Computed values

Q: What does vdW-DF2 give for perovskite potassium trifluoronickelate?
A: The lattice parameter a is 4.105 Å.
Experiment gives KNiF3 (Pm-3m) a = 4.018 Å (cubic perovskite).

Q: What does r2SCANh give for LiBa4Ga5Se12 (P-421c)?
A: The calculated E_gap is 3.0 eV.

Q: What does vdW-DF2 give for wurtzite copper(I) hydride?
A: The bulk modulus B_0 is 78 GPa.
When it is measured, the bulk modulus is 72.5 GPa (298 K, DAC XRD compression).

Q: What does HSE06, corrected for spin-orbit coupling give for tetragonal Bi2O2Se (bismuth oxyselenide) (No. 139)?
A: The heat of formation is -0.7 eV atom⁻¹.
Measurements on it find a formation enthalpy of -438 kJ/mol (give or take 0.035, at 298 K, from decomposition pressures).

Task: estimate the r2SCAN+D4 result for lorándite TlAsS2.
Answer: mean atomic volume 27 A^3/atom
When it is measured, the volume is 25.76 Å³/atom (diffraction).

Q: What does G0W0 from HSE06 give for BiO(IO3) (Pca21) (on the r2SCAN+rVV10 structure)?
A: The calculated E_gap is 4.2 eV.
Experimentally, it has a band gap of 3.0 eV (powder, UV-vis diffuse reflectance).

Task: estimate the revPBE result for chalcopyrite manganese germanium diarsenide (remark: in its own antiferromagnetic order).
Answer: magnetization M 0.0 μB per atom

Q: What does MS2 give for KOs2O6 (Fd-3m)?
A: The calculated E_gap is 0.0 eV.
In experiments on KOs2O6 (Fd-3m), the band gap is 0 eV (β-pyrochlore, a metal, no gap).

Q: What does r2SCAN with independent particles and G0W0's gap give for monoclinic MgGa2S4 (magnesium gallium sulfide) (No. 15) (on the r2SCAN structure)?
A: The ε_inf is 4.88.

Q: What does r2SCAN meta-GGA give for Bi2ZnB2O7 (Pba2)?
A: The calculated E_gap is 3.0 eV.
Experimentally, Bi2ZnB2O7 (phase not stated) has a band gap of 3.03 eV.

Q: What does r2SCAN+D3 give for layered perovskite SRO214?
A: The single-crystal elastic constant C33 is 261 GPa, the single-crystal elastic constant C44 is 65.1 GPa and the single-crystal elastic constant C66 is 59.6 GPa.
Experiment gives it a C33 of 257.2 GPa (tetragonal layered perovskite, single crystal, 4 K, resonant ultrasound spectroscopy), a C44 of 69.5 GPa (tetragonal layered perovskite, single crystal, 4 K, resonant ultrasound spectroscopy) and a C66 of 61.2 GPa (300 K, resonant ultrasound spectroscopy).

Task: estimate the vdW-DF2 result for PdIn (Pm-3m).
Answer: lattice parameter a 3.439 Å
Experiment gives it a = 3.25 Å (B2).

Q: What does rev-vdW-DF2 give for wurtzite-derived beryllium silicon nitride?
A: The mean atomic volume is 8 A^3/atom.
Experimentally, BeSiN2 (Pna21) has a volume of 8.36 Å³/atom (diffraction).

Q: What does PBE+D3 give for perovskite potassium magnesium trifluoride?
A: The highest vibrational frequency at Γ including longitudinal-transverse optical splitting is 543 1/cm.

Q: What does optB86b-vdW give for B2 TiOs (No. 221)?
A: The heat of formation is -0.7 eV atom⁻¹.

Task: estimate the HSE06+D3 result for argyrodite Ag8GeS6.
Answer: calculated smallest direct band-gap energy E_g,dir 1.52 eV
When it is measured, the band gap is 1.39 eV (single crystal, photocurrent quantum yield spectra).